Ba₄VRe₂O₁₂ (R-3m) was studied in PBE+U, where its net spin moment equals 0.16 μB/atom.
Within LDA, ordered EuZr₀.₅Ti₀.₅O₃ (P4/mmm) is found to have a net spin moment of 1.38 μB/atom.
Within PBE, L12 Fe₃Ni (-1.2% biaxial strain in the (111) plane) is found to have a net spin moment of 1.44 μB/atom.
Within PBE, LiAgV₂O₄ (P2/m) is found to have a net spin moment of 0.50 μB/atom.
ScSb₂CoO₆ (C2/c) was studied in r²SCAN, where its net spin moment equals 0.00 μB/atom.
Within PBE, V₂CrB₂ (P4/mbm) is found to have a net spin moment of 0.00 μB/atom.
Within r2SCAN+D3(BJ), EuZnSn (Immm) is found to have a net spin moment of 2.38 μB/atom.
Within PBEsol, NdIr₃B₂ (P6/mmm) (-2.4% uniaxial strain along [11-20]) is found to have a net spin moment of 0.53 μB/atom.
MnFeNi₆ (Cmmm) was studied in PBE, where its net spin moment equals 1.22 μB/atom.
ordered CrHf₀.₅Zr₀.₅N₂ (P2/m) was studied in WC, where its net spin moment equals 0.51 μB/atom.
ZrTi2TaVN5 (Imm2) (-1.5% uniaxial strain along [001]) was studied in PBE, where its net spin moment equals 0.13 μB/atom.
Within PBEsol, HfVSe4 (Cmmm) (+3% uniaxial strain along [100], other dimensions held) is found to have a net spin moment of 0.17 μB/atom.
Within PBE, L10 NiFe (-0.75% uniaxial strain along [001]) is found to have a net spin moment of 1.65 μB/atom. Experiment gives unstrained Fe0.5Ni0.5 (alloy, Fm-3m) a saturation moment per atom of 1.65 μB (magnetisation).
Within PBEsol, MnFe₂Co₂ (Fmmm) (+2.25% biaxial strain in the (001) plane) is found to have a net spin moment of 2.07 μB/atom.
MnC₂O₆ (P2₁/c) was studied in PBE+D3(BJ), where its net spin moment equals 0.33 μB/atom.
Within PBEsol, CoPtNi₂ (C2/m) is found to have a net spin moment of 0.85 μB/atom.